formula & symmetry & system & theory & remark & result & experiment \\
\hline
monoclinic Hf3ZrN4Se2 & Cm, no. 8 & - & DD-RSH-CAM & - & theoretical band gap 1.4 eV & - \\
monoclinic CdAlSbO & Cm, no. 8 & - & HISS & - & volume 22 Å³ per atom & - \\
orthorhombic ScIr2AuB2 & Cmmm, no. 65 & - & r²SCAN & doubtful & lattice constant b 9.201 Å; mean distance from the Au site to its 4 nearest neighbours 2.458 Å & - \\
In2GaAlSb4 & P-4m2 & - & r2SCAN0 & - & theoretical smallest direct gap 1.620 eV & - \\
orthorhombic Al2SSe2 & Imm2, no. 44 & - & r2SCANh & - & theoretical band gap 3.3 eV & - \\
monoclinic Ba2Sn3O8 & C2/m, no. 12 & +1.5% biaxial strain parallel to (001) & SevenNet-l3i5 (machine-learned potential) & - & energy relative to the unstrained cell 2.651 meV/atom; mean in-plane stress, positive in tension 1.651 GPa & - \\
orthorhombic BeZnTe2 & Pmn21, no. 31 & ε_[001] = -1.2%, uniaxial & r²SCAN & - & energy relative to the unstrained cell 0.677 meV/atom; uniaxial stress, positive in tension -0.703 GPa & - \\
ScAl3N4 & R3m & -0.75% biaxial strain in the (0001) plane & r²SCAN & - & static permittivity 9 & Al0.75Sc0.25N (wurtzite, P63mc): static permittivity = 12.5 (film, along c, impedance spectroscopy) \\
rhombohedral SnGeBi2S5 & R3m, no. 160 & - & rVV10 & - & elastic constant C44 13.11 GPa; Poisson's ratio (Hill average) 0.323 & - \\
tetragonal NiCu2Zn & P4/mmm, no. 123 & - & HSE06 & - & theoretical band gap 0.0 eV & - \\
tetragonal Mg4RhCu3 & P4/mmm, no. 123 & - & PBEsol & - & lowest optical phonon at the zone centre (negative if imaginary) 55.42 cm⁻¹; resistivity from phonons at 300 K (in the basal plane) 8.094 μΩ cm; resistivity from phonons at 300 K (along c) 9.663 μΩ cm; electron-phonon coupling constant λ 0.305; electrons' mean free path at 300 K 11.80 nm & - \\
monoclinic Li4Sr3SnPbN6 & Cm, no. 8 & keeping the Li4Sr3SnGeN6 lattice & PBEsol & doubtful & mean electronic relative permittivity 6.639; long-wavelength refractive index (mean over directions) 2.577 & - \\
cubic V4GeSn3 & P-43m, no. 215 & - & HSE06 & not the ground state & theoretical band gap 0.0 eV & - \\
Cd3Zn4S7 & R3m & - & PET-OMat-S (machine-learned potential) & without LO-TO splitting & top optical phonon 322 cm⁻¹ & - \\
Hf2ZnN & P63/mmc & - & r2SCAN+SOC & - & density of states within about 0.2 eV of the Fermi level 0.364 states/eV per atom & - \\
NaSrCaInBr6 & R3 & - & HSE06 & - & volume 36 Å³ per atom & - \\
InGaN2 & Pmn21 & - & r²SCAN & - & volume 13 Å³ per atom & - \\
TaNbCN & Pmn21 & - & HSE06 & - & theoretical band gap 0.0 eV & - \\
Sn2Ge5Si & P3m1 & +3% uniaxial strain along [0001] & LDA & - & volume 25 Å³ per atom & - \\
trigonal In3P2As & P-3m1, no. 164 & ε_[0001] = +0.5%, uniaxial & r²SCAN & - & density of states within about 0.2 eV of the Fermi level 0.450 states/eV per atom; Drude plasma energy (mean over directions) 5.793 eV; Drude plasma energy (in the basal plane) 5.880 eV; Drude plasma energy (along c) 5.613 eV; resistivity times mean free path, ρλ (mean over directions) 11.95 10⁻¹⁶ Ω m²; resistivity times mean free path, ρλ (in the basal plane) 11.68 10⁻¹⁶ Ω m² & - \\
wurtzite InN & P63mc & -2.4% uniaxial strain along [11-20], other dimensions held & vdW-DF2 & without LO-TO splitting & top optical phonon 520 cm⁻¹ & InN (F-43m): highest zone-centre phonon = 457 cm⁻¹ (film, Raman scattering) \\
rhombohedral Si5Ge3Sn2 & R3m, no. 160 & under 4 GPa pressure & GFN1-xTB (tight binding) & - & volume 23 Å³ per atom & - \\
rhombohedral HgSc4Sb4S & R3m, no. 160 & - & HSE06 & - & volume 34 Å³ per atom & - \\
Sr2YSbO6 & C2/m & - & optB88-vdW & - & mean electron mass 0.56 electron masses & - \\